r²SCAN gives HoPaO4 [P42/mmc] (remark: no self-trapped carrier was found) a hole self-trapping energy of 0.00 eV.

r²SCAN predicts that MgMo2O7 [C2/c] has a volume of 21 Å³ per atom. Experiment gives MgMo2O7 (P21/c) a volume of 15.68 Å³/atom (diffraction).

r²SCAN gives CaHf3O7(10-11) [R-3m] a surface energy of 0.8 J/m².

r²SCAN gives Sr15PtTi16O48 [I4mm] a calculated band gap of 2.1 eV.

r²SCAN gives LaNd3Ga4O12 [Pm] a volume of 12 Å³ per atom.

r²SCAN (on a learned potential's structures, which DFT didn't relax again where its forces were small, with any size correction from that potential's own relaxations) gives bixbyite Al2O3 [Ia-3] (ion: O, by: vacancy, directions: 3) a migration barrier for O by vacancies in all three directions of 0.76 eV.

r²SCAN predicts that Ba3LaB24 [Im-3m] has a bulk modulus of 159 GPa.

r²SCAN gives Co17Ag20GaGe3 [P-3] (remark: the magnetic order is undecided) a net magnetic moment of 0.7 μB per atom.

DD-r²SCANH with spin-orbit coupling predicts that Y2O2Te (yttrium oxytelluride) [P-3m1] has a calculated band gap of 1.6 eV.

r²SCAN gives Ti3TaW2C6 [P63mc] a bulk modulus of 318 GPa.

r²SCAN gives Fe3PtC [Pm-3m] a shear modulus of 53 GPa and a Young's modulus of 147 GPa.

r²SCAN gives GdPaHf6O16 [P1] (remark: the magnetic order is undecided) a net magnetic moment of 0.3 μB per atom.